DFT results

Within r²SCAN+D3(BJ), tetragonal MgK2GeSe4 (space group I-42m) (+1.2% (110) biaxial strain) is found to have an orientationally averaged electronic relative permittivity εr,∞ of 4.640 and a direction-averaged n(0) of 2.154.

Within PBEsol, SrZn2O3 (space group Immm) (-3% biaxial strain in the (001) plane) is found to have an E_strain of 15.08 meV per atom and a direction-averaged in-plane stress σip (positive for tension) of -6.242 GPa.

Within MACE-MPA-0 (machine-learned potential), tetragonal RuZrN (space group P4/nmm) is found to have a frequency of the lowest Γ-point optical mode (negative values denote imaginary frequencies) of 91.97 cm^-1.

D022-GaMn3 (space group I4/mmm) was studied in LAK, where its magnetic moment equals 0.59 Bohr magnetons per atom. Experiment gives it a saturation moment per atom of 0.25 μB (tetragonal D0_22, approximate value).

Within rVV10, NbWS2Te2 (space group P-6m2) (on the lattice of TiWS2Te2) (remark: without LO-TO splitting) is found to have an ω_max(Γ) of 352 cm^-1.

AlB2P2As (space group I-4m2) was studied in revM11, where its calculated lowest direct bandgap equals 6.221 eV.

Within HSE06, tetragonal Ca3SrS4 (space group P4/mmm) (remark: doubtful) is found to have a me* of 0.41 m₀.

tetragonal Mo2SrSi2C (space group P4/mmm) was studied in rVV10, where its volume per atom equals 16.9 Å³/atom.

tetragonal Zn2CdMgS4 (space group P-42m) (under biaxial strain of +2% in the (001) plane, other dimensions fixed) was studied in PBEsol, where its frequency of the lowest Γ-point optical mode (negative values denote imaginary frequencies) equals 71.38 cm^-1.

tetragonal Al2NiTa (space group P4/mmm) was studied in HSE06, where its elastic-constant Debye temperature TD equals 444.9 K.

orthorhombic CdK2FCl3 (space group Immm) was studied in PBEsol, where its volume per atom equals 25.6 Å³/atom.

Within r²SCANh, β-cristobalite silica (space group I-42d) is found to have a volume per atom of 15.1 Å³/atom. Measurements on SiO2 (P3121) find a volume of 12.58 Å³/atom (diffraction).

rhombohedral AlB4N4P (space group R3m) was studied in PET-OMat-S (machine-learned potential), where its stiffness matrix element C44 equals 150.8 GPa, its Poisson's ratio (Hill) equals 0.226, its hardness (Vickers, empirical estimate) equals 24.95 GPa, its polycrystalline longitudinal sound velocity equals 11.93 km s⁻¹, its vt (polycrystal) equals 7.100 km s⁻¹ and its elastic-constant Debye temperature TD equals 1172 K.

hexagonal diamond (carbon) was studied in PET-OMAD-S (machine-learned potential), where its Hill shear modulus equals 491.5 GPa, its Hill Young's modulus EH equals 1067 GPa, its highest Γ-point phonon frequency of the simulation cell equals 1281 cm^-1, its Poisson's ratio (Hill) equals 0.086, its polycrystalline longitudinal sound velocity equals 17.51 km s⁻¹ and its vt (polycrystal) equals 11.79 km s⁻¹. Experimentally, C (cubic, Fd-3m) has a longitudinal speed of sound of 18.2 km/s. Experimentally, C (diamond, Fd-3m) has a shear modulus of 532.6 GPa (single crystal, GHz-ultrasonic interferometry), a Young's modulus of 1141 GPa (natural diamond), a Poisson's ratio of 0.07 (CVD) and a transverse speed of sound of 12.8 km/s.

Within PET-OMat-S (machine-learned potential), tetragonal GaRh2CaSi (space group I4mm) (pressure: 15 GPa) is found to have a frequency of the lowest Γ-point optical mode (negative values denote imaginary frequencies) of 164.8 cm^-1.

Within OFR2, SnSi4 (space group C2/m) (on the lattice of GeSi4) (remark: doubtful: the gap is so narrow that the bands may be crossed or inverted) is found to have a calculated lowest direct bandgap of 0.406 eV.